When rocksalt holmium arsenide is calculated with SevenNet-l3i5 (machine-learned potential) (remark: not the ground state), the atomic volume is 24.4 Å³ per atom. In the lab, it shows a volume of 24.00 Å³/atom (diffraction).
We ran PBEsol on In2GaAlO6 (indium gallium aluminum oxide) (space group P-6m2, #187) and found that its atomic volume is 11.2 Å³ per atom.
We ran GFN1-xTB (tight binding) on Y3Si6N11 (space group P4bm, #100) and found that its atomic volume is 12.9 Å³ per atom.
We ran EAM (force field) on intermetallic Fe4Pt3Pd (space group Cmmm, #65) and found that its atomic volume is 12.9 Å³ per atom.